DFT results

In2Ga4AlP7 (R3m) | vdW-DF-cx | calculated smallest direct gap: 1.166 eV
hexagonal nitrogen (P6_3/mmc), biaxially strained by -2% in the (0001) plane | PBEsol+D3 (remark: doubtful) | hole mass (harmonic mean over directions): 3.451 m_e
SrCu2O2 (I41/amd) | HSE06 hybrid DFT | volume: 15 Å³ per atom
tetragonal Sc2HfZr3Zn6 (I4mm), biaxially strained by -1% in the (001) plane | PET-OMat-S (machine-learned potential) | volume: 18 Å³ per atom
rhombohedral ordered PbS0.4Te0.6 (R-3m) | r2SCAN meta-GGA | volume: 31 Å³ per atom
SrTaO3 (I4/mcm), +0.5% uniaxial strain along [110] | GGA-PBEsol | volume: 13 Å³ per atom
orthorhombic NbMo3C4 (Fmm2) | rMS-RPBEl | density of states within about 0.2 eV of the Fermi level: 0.364 states/eV per atom
monoclinic Nb10W (C2/m) | DFT-LDA | density of states within about 0.4 eV of the Fermi level: 1.319 states/eV per atom
orthorhombic MgSb2 (Cmce) | HSE06 hybrid DFT (remark: doubtful: it includes the strain energy of another functional's geometry) | formation energy: -0.2 eV per atom
trigonal KAg3CdC6N6 (P312), biaxially strained by +0.5% in the (0001) plane | MACE-MPA-0 (machine-learned potential) (remark: doubtful: it relaxed to a cell whose proportions differ from the given one's by over 8%) | volume: 22 Å³ per atom
hexagonal Ba2CuAgSb2 (P-6m2), +2% [11-20] uniaxial strain | GGA-PBEsol | energy relative to the unstrained cell: 2.755 meV/atom | uniaxial stress, positive in tension: 1.636 GPa
LaWO4 (Cmmm) | r2SCAN meta-GGA | volume: 14 Å³ per atom
orthorhombic cadmium orthogermanate (Pbam) | GGA-PBEsol | shear modulus (Hill average): 53.78 GPa | Young's modulus (Hill average): 145.6 GPa | Poisson's ratio (Hill average): 0.353 | longitudinal speed of sound in a polycrystal: 5.658 km/s | transverse speed of sound in a polycrystal: 2.694 km/s
monoclinic Ti4NbMo3Fe4 (P2/m), P = 16 GPa | r2SCAN-L | density of states within about 0.4 eV of the Fermi level: 0.990 states/eV per atom
rhombohedral Co2Pt3Ni2 (R3m) | SevenNet-l3i5 (machine-learned potential) | elastic constant C11: 270.3 GPa | elastic constant C12: 170.7 GPa | elastic constant C13: 136.3 GPa | elastic constant C33: 215.2 GPa | elastic constant C44: -22.73 GPa
orthorhombic Mo2WPt6Cu3 (Cmmm) | r2SCAN meta-GGA | density of states within about 0.4 eV of the Fermi level: 0.534 states/eV per atom
beta-cristobalite silicon dioxide (I-42d), biaxially strained by -1.2% in the (100) plane | BKS (force field) | volume: 16 Å³ per atom [experiment: unstrained SiO2 (P3221): volume = 12.56 Å³/atom (298 K, diffraction)]
cubic LiNbRhAl (F-43m) | HSE06 hybrid DFT | calculated band gap: 0.6 eV
rhombohedral NaFeF6 (R-3) | MS1 (remark: doubtful) | mean electron effective mass: 5.81 electron masses
cubic CrCo3S4 (P-43m) | PET-OMat-S (machine-learned potential) | lowest optical phonon at the zone centre (negative if imaginary): 121.4 cm⁻¹
monoclinic C14H10N2 (P2_1/c), P = 0.5 GPa | r2SCAN+D4 | calculated band gap: 2.7 eV
L21 UNi2In | GGA-PBEsol | volume: 16 Å³ per atom
CrRh2Pb (I4/mmm) | HSE06 hybrid DFT | net magnetic moment: 0.0 μB per atom
Pb5ZnSe6 (C2/m), +3% uniaxial strain along [001] | vdW-DF2 | mean electron effective mass: 0.19 electron masses